2×2×2 charge-density-wave TiSe2: theory against experiment

Lattice constant c. Calculations give 11.96 Å with rev-vdW-DF2. Experiment gives 11.993 Å (single crystal, 30 K, synchrotron single-crystal X-ray diffraction).

Lattice constant a. Calculations give 7.04 Å with rev-vdW-DF2. Experiment gives 7.059 Å (single crystal, 30 K, synchrotron single-crystal X-ray diffraction).